Computed values

Al₃GaN₄ (space group C2/m, #12) was studied in r2SCAN+D4, where its theoretical smallest valence-to-conduction band gap at the same k-point equals 4.234 eV. Measurements on Al0.75Ga0.25N (alloy, wurtzite, P63mc) find a band gap of 5.25 eV (film, 300 K, deep-UV photoluminescence).
Within HSE12, Ag₂BaGeS₃Se (space group P2₁, #4) (-3% (100) biaxial strain) is found to have a theoretical smallest valence-to-conduction band gap at the same k-point of 1.927 eV.